DFT results

| Compound | Symmetry | System | Method | Remark | Result | experiment |
|---|---|---|---|---|---|---|
| CsMoF4 | P2/m, No. 10 | - | DFT (r2SCAN) | - | lead of parallel spins over the best other order -174 meV per magnetic atom | - |
| C2H7N | P21/c | - | r2SCAN+rVV10 | - | net magnetic moment 0.00 μB/atom | - |
| S2O4Cl2 | P1, No. 1 | - | hybrid DFT (HSE06) | - | calculated least direct gap 5.38 eV | - |
| CoPt2Se4 | Fd-3m | - | DFT (r2SCAN) | - | volume 19.9 Å³/atom | - |
| PbPtS | P2_13, No. 198 | - | HSE06+D3 | - | calculated least direct gap 0.82 eV; density 12.43 g/cm³; energy above competing phases 22 meV/atom | - |
| CrSi2B2 | Pnnm, No. 58 | - | DFT-PBE | - | volume 10.6 Å³/atom | - |
| Cs3NaBe2F8 | P-3m1 | - | DFT (r2SCAN) | - | net magnetic moment 0.00 μB/atom | - |
| TlVF3 | P6_3/mmc, No. 194 | - | r2SCAN+rVV10 | - | largest atomic moment 2.17 μB; magnetisation 0.00 T; lead of parallel spins over the best other order -104 meV per magnetic atom | - |
| Pb2Mg5Se7 | R-3m | - | r2SCAN+rVV10 | - | shear modulus 38 GPa; Young's modulus 95 GPa | - |
| Tl2S | P-3, No. 147 | - | HSE06+D3 | - | net magnetic moment 0.00 μB/atom | - |
| CoZr4N4 | Cmcm | - | DFT (r2SCAN) | the magnetic order is undecided | largest atomic moment 1.55 μB; magnetisation 0.14 T; size of the spin polarisation at Fermi level 19 %; lead of parallel spins over the best other order 2 meV per magnetic atom | - |
| Sb2S3 | P2_1/m, No. 11 | - | r2SCAN+rVV10 | - | volume 25.0 Å³/atom | Sb2S3 (Pnma): volume = 24.41 Å³/atom (diffraction) |
| Co5Se6 | R-3, No. 148 | double counting: fixed, kelvin: 600 | PBEsol+DMFT at 600 K with a fixed double counting | - | magnetic ions' share of the states at the poorer edge of the gap by DMFT, taken as 0 if there is no gap or a wide band sets it 0.0 % | - |
| Y4CoNi3Sb4 | P-43m, No. 215 | - | DFT-PBEsol | the magnetic order is undecided | largest atomic moment 0.22 μB; magnetisation 0.01 T; size of the spin polarisation at Fermi level 35 %; lead of parallel spins over the best other order 1 meV per magnetic atom | - |
| double perovskite Ca2FeMoO6 | - | - | DFT (r2SCAN) | - | volume 11.4 Å³/atom | volume = 11.52 Å³/atom (diffraction) |
| KBaSb | P6_3/mmc, No. 194 | - | PBEsol's bands and phonons, by Fröhlich's formula | - | Fröhlich coupling α of the more strongly coupled carrier 1.0 | - |
| ThSbSe2 | P-3m1 | - | r2SCAN+rVV10 | - | net magnetic moment 0.00 μB/atom | - |
| CuFeS2 | Pmc2_1, No. 26 | - | DFT (r2SCAN) | - | net magnetic moment 0.00 μB/atom | - |
| AlO(OH)·H2O | P1, No. 1 | - | r2SCAN+rVV10 | - | density 2.62 g/cm³; energy above competing phases 65 meV/atom; cohesive energy 4.62 eV/atom | Al(OH)3 (P21/c): cohesive energy = 716.42 kcal/mol, or 4.4381 eV per atom (enthalpy of atomisation at 298.15 K); Al(OH)3 (phase not stated): density = 2.53 g/cm³ |
| K3Nb3V2O14 | P-3m1, No. 164 | - | r2SCAN+rVV10 | - | calculated band gap 2.28 eV | - |
| MgInF3 | Pm-3m, No. 221 | - | r2SCAN+rVV10 | - | density 4.89 g/cm³; energy above competing phases 93 meV/atom; cohesive energy 4.41 eV/atom | - |
| Ca2CrNbO6 | P2_1/c, No. 14 | - | DFT (r2SCAN) | - | formation energy -3.08 eV/atom | - |
| VRuP | Pmmn, No. 59 | - | DFT-PBEsol | - | formation energy -0.73 eV/atom | - |
| KH4Cl5 | I41/a | - | DFT (r2SCAN) | - | volume 24.6 Å³/atom | - |